## MgLaCo2P2 (space group P-3m1)
HSEsol results
elastic stiffness constant C33: 242.8 GPa
elastic stiffness constant C44: 86.01 GPa
Poisson's ratio νH in the Hill approximation: 0.255
polycrystalline longitudinal sound velocity: 6.206 km s⁻¹
speed of sound (shear waves, polycrystal): 3.561 km s⁻¹
Debye temperature from elastic constants: 477.1 K

## Ra3SrCa2Se3Te3 (space group Cm)
DFT (r2SCAN) results
remark: doubtful
electron effective mass: 0.41 m0

## Lu2C3N6 (space group C2/m)
DFT (r2SCAN) results
V/N: 12.1 Å³/atom
observed: Lu2C3N6 (R32): volume = 15.16 Å³/atom (293 K, diffraction)

## ZrV2CuN (space group P4/mmm)
PET-OMAD-S (machine-learned potential) results
E_f: -0.62 eV per atom

## Fe4PdPt3 (space group I4/mmm)
r²SCAN+rVV10 results
E_f: -0.29 eV per atom

## ordered In0.6Ga0.4Bi (space group R3m)
hybrid DFT (HSE06) results
E_f: -0.04 eV per atom

## rock-salt PbTe (space group Fm-3m), +2.25% uniaxial strain along [110]
DFT (r2SCAN) results
remark: without LO-TO splitting
highest optical phonon frequency at Γ: 22 1/cm
observed: unstrained PbTe (rocksalt, Fm-3m): highest zone-centre phonon = 25.81 cm⁻¹ (single crystal, 100 K, inelastic neutron scattering)

## Cs2FeGeTe4 (space group I-42m)
r²SCAN+rVV10 results
remark: doubtful
electron effective mass: 1.16 m0